{"formula": "CrAgSe₂", "sg": "R3m, #160", "observed": "saturation moment per atom = 0.7 μB (hexagonal delafossite-type, polar R3m, single crystal, in a saturating field, pulsed-field magnetization)", "xc": "PBE+rVV10L+U", "net moment [μB per atom]": 0.75}